Computed values

According to PET-OMat-S+D3(BJ) (machine-learned potential), the neutral V_Sb defect (site 2 of 2) in Bi2SbTe3 [P3m1, trigonal] (36-atom simulation cell, with respect to the elemental phases) has an E_form of 0.91 eV.

At the rev-vdW-DF2 level, the Rh_Pt defect (next to 2 S and 4 Se) in ordered PtS0.5Se1.5 [Pm, monoclinic] (1 in every 8 substituted) shows a density of states within about 0.4 eV of the Fermi energy of 0.215 states/eV per atom.

At the r²SCAN level, delta-MoN [P6_3mc, hexagonal] shows a density of states within about 0.4 eV of the Fermi energy of 0.378 states/eV per atom.

At the r²SCAN level, a (010) slab of orthorhombic FeTe2 (slab thickness = 9.4 Å) (remark: doubtful) shows a work function φ of 4.89 eV.

According to GGA-PBEsol, the (010) surface of orthorhombic ZnGeN2 [Pna21] (12.8 Å film) has a γ_surf of 1.80 J m-2.

According to r²SCAN, the F_O defect (next to 3 Mg and 1 Zn) in Zn2MgO3 [P3m1, trigonal] (1 in every 12 substituted) has a computed largest spacing between adjacent energy levels near the Fermi level of 1.443 eV and a computed E_LUMO − E_HOMO of 0.000 eV. Experimentally, Zn2MgO3 (alloy, P63mc) has a band gap of 3.99 eV (film, optical transmission).

According to r2SCAN+D3(BJ), an ultrathin sheet of MoTeSe [C2/m, monoclinic] (2-layer-thick film) has an average distance from each atom to its closest neighbor of 2.590 Å, a thickness d from the bottommost to the topmost atom of 10.61 Å and a mean interlayer d-spacing of 6.863 Å.

At the PET-OMat-S (machine-learned potential) level, the neutral V_Al defect (site 1 of 2) in ordered In0.4Al0.6P [Cm, monoclinic] (30-atom simulation cell, with respect to the elemental phases) shows an E_form of 5.04 eV.

At the PBE+D3(BJ) level, a (110) slab of InP (slab thickness = 12.5 Å) (remark: doubtful: it includes the strain energy of another functional's geometry) shows a γ_surf of 0.81 J m-2. In the lab, it shows a surface energy of 0.86 J/m² (single crystal, (110) face, indentation bend fracture).

According to GGA-PBE, the (010) surface of YTaSi2 [Pmc21] (15.9 Å film) has a density of states within about 0.2 eV of the Fermi energy of 0.481 states/eV per atom.

According to optB88-vdW, a (001) slab of Ag2Sc [I4/mmm, tetragonal] (slab thickness = 13.5 Å) has a γ_surf of 1.57 J m-2.

According to GGA-PBE, the In_Sn defect in SnSi2Ge3 [I-4m2, tetragonal] (1 in every 5 substituted) has a cell length a of 4.069 Å, a cell length c of 17.70 Å, an average nearest-neighbor distance at the 4-coordinate dopant site of 2.615 Å and a per-atom volume change ΔV/V0 of -0.028 %.

At the RPBE level, Al7PtTi4 [Pmmm, orthorhombic] shows a density of states within about 0.4 eV of the Fermi energy of 0.567 states/eV per atom.

At the MACE-MPA-0 (machine-learned potential) level, P substituting for As in Cu4SbAs [P4mm] (under +2.25% of biaxial strain in the (001) plane, 1 in 4) shows a ΔE_sub of 0.15 eV.

According to LDA, NiLaBN [P4/nmm, tetragonal] has a formation energy per atom of -1.15 eV atom⁻¹.

According to GGA-PBEsol, NiPtV [Imm2, orthorhombic] has a mean atomic volume of 12.6 A^3/atom.

According to PW91, Pt2KSe3 [R-3m, rhombohedral] has a computed largest spacing between adjacent energy levels near the Fermi level of 0.920 eV and a computed E_LUMO − E_HOMO of 0.920 eV.

According to LDA, the Fe_Nb defect in Nb2SrBaO6 [I4/mmm, tetragonal] (1 in every 6 substituted) (remark: doubtful) has a density of states within about 0.4 eV of the Fermi energy of 0.233 states/eV per atom, a spin polarization near the Fermi level of -16.25 %, a M_tot per cell of 3.996 μ_B and a largest local magnetic moment (spin contribution) of 3.348 μ_B.

According to MACE-MPA-0+D3(BJ) (machine-learned potential), an ultrathin sheet of ordered SnSe0.5S1.5 [P-3m1, trigonal] (3-layer-thick film) has a cleavage energy Ecl of 0.36 J m-2.

According to PBE+D3(BJ), an ultrathin sheet of CuSnO2 [P4mm, tetragonal] (1-layer-thick film) (remark: doubtful) has a cleavage energy Ecl of 0.38 J m-2.

At the LDA level, an ultrathin sheet of ZrSeTe [P3m1, trigonal] (1-layer-thick film) shows a density of states within about 0.2 eV of the Fermi energy of 0.258 states/eV per atom.

According to GGA-PBE, the neutral Be_Ga defect in GaBe3 [P-6m2, hexagonal] (48-atom supercell) has a density of states within about 0.4 eV of the Fermi energy of 0.220 states/eV per atom.

According to GGA-PBE, the Cd_Li defect (site 1 of 2) in Ag2Mg3Li3 [Amm2, orthorhombic] (1 in every 12 substituted) (remark: doubtful: it includes the strain energy of another functional's geometry) has a ΔE_sub of -0.13 eV.

At the PW91 level, the neutral B_i defect in ordered Zr0.5Ti0.5Si2 [F222, orthorhombic] (36-atom supercell) shows a density of states within about 0.4 eV of the Fermi energy of 0.288 states/eV per atom.

At the AM05 level, a (100) slab of beta-NaFeO2-type MgSiN2 (slab thickness = 7.9 Å) shows an ionization energy of 4.58 eV.

According to LDA, the neutral Vac_V defect in NbTa2VC4 [Pmm2, orthorhombic] (32-atom supercell) has a density of states within about 0.4 eV of the Fermi energy of 0.366 states/eV per atom.

At the LDA level, Cs2H6SnO6 [R-3, rhombohedral] (remark: doubtful: it includes the strain energy of another functional's geometry) shows a formation energy per atom of -1.56 eV atom⁻¹.

At the r²SCAN level, a (100) slab of Al2YN3 [P2_1/m, monoclinic] (slab thickness = 11.1 Å) shows an electron affinity (EA) of 2.56 eV.

According to MACE-MPA-0 (machine-learned potential), a (11-20) slab of Mn2SrP2 [P-3m1, trigonal] (slab thickness = 7.5 Å) has a γ_surf of 1.03 J m-2.

At the LAK level, Al2InSrAs [P3m1, trigonal] shows a density of states within about 0.4 eV of the Fermi energy of 0.333 states/eV per atom.

At the PET-MAD-S 1.6+D3(BJ) (machine-learned potential) level, BiSbS2Te [P2/m, monoclinic] shows an incompressibility of 37 GPa.

According to GGA-PBE, a neutral Zr interstitial in ZrPtGe2 [Pmn21] (32-atom cell) has a density of states within about 0.4 eV of the Fermi energy of 0.422 states/eV per atom.